Computed values

When AgBr (Fm-3m) at ambient pressure is measured, the highest zone-centre phonon is 79 cm⁻¹ (290 K, far-infrared reflection). rocksalt silver bromide (pressure: 8 GPa) was studied in PBEsol (remark: without LO-TO splitting), where its top zone-centre optical mode equals 128 cm^-1.
Experiment gives AlP (F-43m) a zone-centre TO phonon of 54.3 meV. Within PBEsol, B3 aluminum phosphide (remark: without LO-TO splitting) is found to have a top zone-centre optical mode of 435 cm^-1.
matlockite-type PbFBr was studied in PET-OMAD-S (machine-learned potential) (remark: without LO-TO splitting), where its top zone-centre optical mode equals 254 cm^-1.
Within PBEsol, BeZnS2 (P-4m2) (remark: without LO-TO splitting) is found to have a top zone-centre optical mode of 568 cm^-1.
TiAgAl2 (I-4m2) was studied in r2SCAN (remark: without LO-TO splitting), where its top zone-centre optical mode equals 328 cm^-1.
Lu (P63/mmc) was studied in PBEsol (remark: without LO-TO splitting), where its top zone-centre optical mode equals 126 cm^-1.
Within PET-OMAD-S (machine-learned potential), hcp Re (P63/mmc) (at 4 GPa) (remark: without LO-TO splitting) is found to have a top zone-centre optical mode of 156 cm^-1.
Experimentally, MgCO3 (R-3c) has a highest zone-centre phonon of 1446 cm⁻¹ (single crystal, Raman). magnesite (magnesium carbonate) was studied in PBEsol (remark: without LO-TO splitting), where its top zone-centre optical mode equals 1448 cm^-1.
VMoN2 (Pmm2) was studied in PBEsol (remark: without LO-TO splitting), where its top zone-centre optical mode equals 644 cm^-1.
Within PET-OMAD-S (machine-learned potential), WSiC2 (R3m) (remark: without LO-TO splitting) is found to have a top zone-centre optical mode of 771 cm^-1.
Within PBEsol, beta-LiPb (Pm-3m) (remark: without LO-TO splitting) is found to have a top zone-centre optical mode of 258 cm^-1.
In the lab, ZnO (P63mc) at ambient pressure shows a highest zone-centre phonon of 551.7 cm⁻¹ (single crystal, 10 K, inelastic neutron scattering). zinc oxide (ZnO) (pressure: 8 GPa) was studied in PET-OMAD-S (machine-learned potential) (remark: without LO-TO splitting), where its top zone-centre optical mode equals 565 cm^-1.
TiCoCu2 (P4mm) was studied in EAM (force field) (remark: doubtful: it relaxed to a cell whose proportions differ from the given one's by over 8%; without LO-TO splitting), where its top zone-centre optical mode equals 262 cm^-1.
Within EAM (force field), omega-phase zirconium (remark: without LO-TO splitting) is found to have a top zone-centre optical mode of 196 cm^-1.
AlBP2 (R3m) (uniaxial strain ∥ [11-20]: +2%) was studied in PBEsol (remark: without LO-TO splitting), where its top zone-centre optical mode equals 706 cm^-1.
Within r2SCAN, RuCu2Al (P-3m1) (remark: without LO-TO splitting) is found to have a top zone-centre optical mode of 323 cm^-1.
Within PET-OMAD-S (machine-learned potential), Pd2CuIn (P-6m2) (remark: without LO-TO splitting) is found to have a top zone-centre optical mode of 234 cm^-1.
anti-CdCl2-type Cs2O (R-3m) (at 3 GPa) was studied in PBEsol (remark: without LO-TO splitting), where its top zone-centre optical mode equals 303 cm^-1.
Experiment gives NaCoO2 (R-3m) a highest zone-centre phonon of 586 cm⁻¹ (powder, Raman scattering). O3-sodium cobalt oxide (R-3m) was studied in LDA (remark: without LO-TO splitting), where its top zone-centre optical mode equals 597 cm^-1.
As measured, unstrained Rb2PdC2 (P-3m1) has a highest zone-centre phonon of 1842 cm⁻¹ (powder, Raman). Within PBEsol, Rb2PdC2 (P-3m1) (at the lattice parameters of K2PdC2) (remark: without LO-TO splitting) is found to have a top zone-centre optical mode of 1850 cm^-1.
Within PET-OMAD-S (machine-learned potential), CdZn2SSe2 (I-4m2) (remark: without LO-TO splitting) is found to have a top zone-centre optical mode of 283 cm^-1.
When MgGeO3 (R-3) at ambient pressure is measured, the highest zone-centre phonon is 719 cm⁻¹ (powder, 293 K, Raman spectroscopy). ilmenite-type magnesium metagermanate (R-3) (pressure: 12 GPa) was studied in PET-OMAD-S (machine-learned potential) (remark: without LO-TO splitting), where its top zone-centre optical mode equals 746 cm^-1.
Within PET-MAD-S 1.6 (machine-learned potential), NbTaMo2 (Fm-3m) (remark: without LO-TO splitting) is found to have a top zone-centre optical mode of 204 cm^-1.
Within PET-MAD-S 1.6 (machine-learned potential), HfWSi (P3m1) (remark: without LO-TO splitting) is found to have a top zone-centre optical mode of 422 cm^-1.
rock-salt TaC (Fm-3m) was studied in PBEsol (remark: without LO-TO splitting), where its top zone-centre optical mode equals 565 cm^-1.
alpha-alane was studied in PBEsol (remark: without LO-TO splitting), where its top zone-centre optical mode equals 1934 cm^-1.
Within PBEsol, hexagonal close-packed osmium (pressure: 1.5 GPa) (remark: without LO-TO splitting) is found to have a top zone-centre optical mode of 225 cm^-1.
Within PBEsol, sodium telluride (Na2Te) (Fm-3m) (pressure: 4.5 GPa) (remark: without LO-TO splitting) is found to have a top zone-centre optical mode of 200 cm^-1.
In the lab, PdO (P42/mmc) shows a highest zone-centre phonon of 651 cm⁻¹ (B1g, highest of Raman-active modes only, Raman scattering). palladinite (palladium(II) oxide) was studied in PBE (remark: without LO-TO splitting), where its top zone-centre optical mode equals 567 cm^-1.
CaCu5-type SrCu5 was studied in PBEsol (remark: without LO-TO splitting), where its top zone-centre optical mode equals 255 cm^-1.
Within rVV10, D022 titanium trialuminide (pressure: 9 GPa) (remark: without LO-TO splitting) is found to have a top zone-centre optical mode of 388 cm^-1.
Within PBE, alpha-molybdenum diboride (P6/mmm) (pressure: 10 GPa) (remark: without LO-TO splitting) is found to have a top zone-centre optical mode of 861 cm^-1.